| crystal | space group | case | method | remark | result | experiment |
|---|---|---|---|---|---|---|
| AuIn₂Sn₂ | C2/m | - | DFT (PBE) | - | calculated band gap 0.00 eV | - |
| loellingite FeAs₂(100) slab | - | 15.8 Å film | SCAN | doubtful | vacuum work function 4.87 eV | - |
| rock-salt ScN(110) slab | - | 16.0 Å film | HSE06 hybrid DFT | - | conduction band minimum below the vacuum level 2.80 eV | - |
| hexagonal diamond Si | - | - | Tersoff (force field) | - | atomic volume 20.0 A^3/atom | Si (Fd-3m): volume = 20.02 Å³/atom (diffraction) |